W2SiP [#99] by RPA@r2SCAN => formation enthalpy -0.24 eV per atom
NiPdIn4 [#123] by DFT-r2SCAN => formation enthalpy -0.33 eV per atom
CsKNa2Te2 [#99] by mBEEF => formation enthalpy -1.17 eV per atom
AlGa4P4Sb [#160] by PET-MAD-S 1.6 (machine-learned potential) => formation enthalpy -0.45 eV per atom
Ag2GeSiS4 [#42] by SevenNet-l3i5 (machine-learned potential) => formation enthalpy -0.31 eV per atom
Sc4In2YN7 [#160] by DFT-PBEsol => formation enthalpy -1.36 eV per atom
Pd5AgS [#123] by GAM => formation enthalpy -0.05 eV per atom
Zr2AuZn [#123] by mBEEF => formation enthalpy -0.47 eV per atom
Cs2PuBr6 [#164] by TM (remark: doubtful: it includes the strain energy of another functional's geometry) => formation enthalpy -1.90 eV per atom; vs measured: Cs2PuBr6 (Fm-3m): formation enthalpy -1697.4 kJ/mol (single crystal, 298.15 K)
BeHg2Se2Te [#44] by DFT-r2SCAN => formation enthalpy -0.38 eV per atom
Lu4Pt4AlGa [#12] by MACE-MPA-0 (machine-learned potential) => formation enthalpy -1.17 eV per atom
AuMg4 [I4/mmm] by DFT-r2SCAN => formation enthalpy -0.25 eV per atom
geikielite (MgTiO3) [R-3] by DFT-PBEsol => formation enthalpy -3.08 eV per atom; vs measured: formation enthalpy -1572 kJ/mol (powder, 298 K, quoted from thermochemical tables)
TiIr4Pt [F-43m] by SevenNet-l3i5 (machine-learned potential) => formation enthalpy -0.03 eV per atom
Na2TlBiI3Br3 [P1] by DFT-r2SCAN => formation enthalpy -1.21 eV per atom
beryllium fluoride (BeF2) [#122] by RPA@r2SCAN => formation enthalpy -3.47 eV per atom; vs measured: BeF2 (phase not stated): formation enthalpy -1027 kJ/mol (298 K)
PdAgAl2 [#123] by DFT-PBEsol => formation enthalpy -0.50 eV per atom
Li2In2Se3Te [#5] by DFT (LDA) (remark: doubtful: it includes the strain energy of another functional's geometry) => formation enthalpy -0.76 eV per atom
CdTl4Sb4Te [#160] by optB88-vdW => formation enthalpy 0.08 eV per atom
Ca2AgGa [P4/mmm] by r2SCAN+SOC => formation enthalpy -0.38 eV per atom
LaAuGa2 [R-3m] by DFT-r2SCAN => formation enthalpy -0.72 eV per atom
Sr2HfS4 [#55] by PET-OMat-S (machine-learned potential) => formation enthalpy -1.90 eV per atom
NbTa2VC2 [#6] by DFT-HSE06 (remark: doubtful: it includes the strain energy of another functional's geometry) => formation enthalpy -0.67 eV per atom
Au2Al2SeS3 [#5] by DFT-PBEsol => formation enthalpy -0.58 eV per atom